{"compound": "ZnGa2Te2Se2", "space_group": "C2", "method": "rSCAN", "electron band mass [m0]": 0.22}
{"compound": "BaAu4ZnIn", "space_group": "I-4m2", "method": "HSE06", "elastic stiffness coefficient c33 [GPa]": 129.4, "elastic stiffness coefficient c44 [GPa]": 15.23, "Poisson's ratio from the Hill-averaged bulk and shear moduli": 0.371, "polycrystalline longitudinal elastic wave velocity v_l [km s⁻¹]": 2.898, "polycrystalline transverse sound velocity [km s⁻¹]": 1.314, "θ_D^el [K]": 158.8}
{"compound": "magnesium sulphide", "space_group": "P63mc", "method": "MACE-MPA-0 (machine-learned potential)", "volume [Å³ per atom]": 23.2, "expt.": "MgS (Fm-3m): volume 17.61 Å³/atom (diffraction)"}
{"compound": "Sc2PN", "space_group": "P4/mmm", "system": "at 1.5 GPa", "method": "HSE06", "calculated band gap E_g [eV]": 0.00}
{"compound": "Rb2LaBiTe4", "space_group": "P2/m", "system": "on the lattice of Cs2LaBiTe4", "method": "PBEsol", "calculated band gap E_g [eV]": 1.36}
{"compound": "YAgSe2", "space_group": "P-3m1", "method": "PBEsol", "lowest zone-centre optic mode frequency (negative when imaginary) [cm^-1]": 51.59}
{"compound": "Fe7Ga", "space_group": "I4/mmm", "system": "+3% biaxial strain in the (110) plane", "method": "PBEsol", "net magnetic moment μ [Bohr magnetons per atom]": 1.98}
{"compound": "Nb3Mo3RuIr", "space_group": "Pmm2", "method": "HSEsol", "volume [Å³ per atom]": 15.6}